formula; space group; system; functional; remark; result; experiment
(010)-oriented NiPtSi2 surface; Pmc2_1; 17.3 Å film; PET-OMat-S (machine-learned potential); -; surface energy γ 1.84 J m⁻²; -
(10-10)-oriented hexagonal trisodium antimonide surface; -; 4.6 Å film; WC; -; EA 2.35 eV; Na3Sb (P63/mmc): electron affinity 2.1 eV
rutile-type silicon(IV) oxide; -; neutral vacant Si site (Va_Si), 24-atom cell; DFT (PBE); doubtful: the moment doesn't fit the electron count, so bands are partly filled on this k-mesh; "calculated widest band gap in the vicinity of the Fermi level 5.156 eV; calculated ε(lowest unoccupied) − ε(highest occupied) 0.000 eV"; undoped SiO2 (P42/mnm): optical gap 8.75 eV (single crystal, 290 K, optical absorption threshold)
rock-salt NaCl; Fm-3m; -; PET-MAD-S 1.6 (machine-learned potential); -; atomic volume 22.0 Å³ per atom; volume 21.99 Å³/atom (293 K, diffraction)
InAs; -; (10-10) film, about 8 Å thick, with N for the outermost As; DFT (PBE); -; calculated bandgap 0.18 eV; -
(010)-oriented ordered Hf0.5Zr0.5Si surface; Pmc2_1; 15.9 Å film; PW91; doubtful: it includes the strain energy of another functional's geometry; surface energy γ 2.24 J m⁻²; -
WTaSSe3; P3m1; vanadium replacing Ta, 1 in 4; r2SCAN+D3(BJ)-ATM; doubtful: it includes the strain energy of another functional's geometry; energy of substitution 0.19 eV; -
A15 GaNb3; -; -; DFT-LDA; -; average DOS within approximately ±0.4 eV of the Fermi level 1.305 states/eV per atom; -
MoWSeTe3; P3m1; -; rev-vdW-DF2; -; "calculated widest band gap in the vicinity of the Fermi level 0.622 eV; calculated ε(lowest unoccupied) − ε(highest occupied) 0.622 eV"; -
(101)-oriented rutile germanium(IV) oxide surface; -; 12.1 Å film; DFT (PBE); -; calculated bandgap 1.87 eV; bulk GeO2 (rutile, P42/mnm): band gap 4.6 eV (single crystal, spectroscopic ellipsometry)
SnNbSeS3; Pm; -; PBE+D3(BJ); -; atomic volume 22.0 Å³ per atom; -
ZrSiO4; I-4m2; (100) surface, 3.7 Å film; DFT (PBE); -; EA 3.53 eV; -
KI; Pm-3m; (110) surface, 6.1 Å film; PBE+D4; doubtful: it includes the strain energy of another functional's geometry; surface energy γ 0.19 J m⁻²; KI (Fm-3m): surface energy 0.139 J/m² ((001) face, extrapolated to 0 K, cleavage or contact angle)
Ge3BrI5; P3m1; -; r2SCAN+rVV10; -; formation energy -0.61 eV per atom; -
SnSi3CGe3; Amm2; -; r2SCAN meta-GGA; -; "a-axis lattice constant 3.838 angstrom; cell length b 7.602 angstrom; c lattice constant 10.86 angstrom; ρ 4.539 g/cm3; mean nearest-neighbour distance 2.185 angstrom; avg. NN distance (Si) 2.075 angstrom"; -
(11-20)-oriented alpha-lithium metagallate surface; -; 4.4 Å film; DFT (PBEsol); -; surface energy γ 1.72 J m⁻²; -
Na3SbS4; I-43m; (001) surface, 10.7 Å film; HSE06@PBE; -; ionisation energy 6.97 eV; -
SnTiS2Se2; Pm; -; r2SCAN+D3(BJ)-ATM; -; formation energy -0.91 eV per atom; -
NiCoFe2; Pmmm; -; EAM (force field); -; "Hill shear modulus 46.39 GPa; Young's modulus (Voigt–Reuss–Hill average) 125.4 GPa"; -
Al6PAs5; P3m1; neutral vacant Al site (Va_Al) (site 1 of 6), 36-atom cell; DFT-LDA; -; "mean outward relaxation of the nearest neighbours around the defect -0.276 angstrom; max. displacement of host atoms 0.296 angstrom"; -
AlGaCl6; C2; sheet, 1 layer; DFT-LDA; doubtful; electron effective mass 1.20 m0; -
MgZn2O3; C2; (100) surface, 4.8 Å film; DFT (PBEsol); -; "mean nearest-neighbour distance 1.894 angstrom; slab thickness between the outermost nuclei 3.237 angstrom; shortest interatomic distance d_min 1.848 angstrom"; -
HfSSe; P3m1; 2D sheet, 2 layers; DFT (PBE); doubtful; ionisation energy 5.80 eV; -
elemental sulfur (S); P3_121; substitutional Sb (Sb_S), 1 in 27; PBEsol+D3; doubtful: it includes the strain energy of another functional's geometry; energy of substitution 0.83 eV; -
W2Ni; I4/mmm; (001) surface, 8.3 Å film; DFT (PBE); -; work function Φ 3.83 eV; -
ordered Sb2Se0.5Te2.5; C2/m; 2D sheet, 1 layer; DFT-LDA; -; EA 4.40 eV; -
PtPd3Ni2Si3; Amm2; (010) surface, 5.3 Å film; DFT (PBEsol); -; average DOS within approximately ±0.2 eV of the Fermi level 0.351 states/eV per atom; -
Mg2GeSiO6; R3; neutral Ge-on-Mg antisite (Ge_Mg) (site 2 of 2), 40-atom cell, from the pure elements; MACE-MPA-0 (machine-learned potential); -; ΔE_f 5.35 eV; -
AlScGaInO6; R3; -; DFT (PBE); -; formation energy -2.43 eV per atom; -
(001)-oriented GaMn surface; P2_13; 7.1 Å film; DFT (PBEsol); -; net magnetization 1.32 μ_B/atom; -
ordered Mo0.25W0.75Se3; P4; -; DFT (PBE); doubtful: it includes the strain energy of another functional's geometry; mixing energy relative to WSe3 and MoSe3 in the P4/ncc structure -0.624 meV atom⁻¹; -
CdPb4STe4; Cm; neutral Cd-on-Pb antisite (Cd_Pb) (site 1 of 4), 30-atom cell; r2SCAN meta-GGA; -; "mean outward relaxation of the nearest neighbours around the defect -0.172 angstrom; max. displacement of host atoms 0.237 angstrom"; -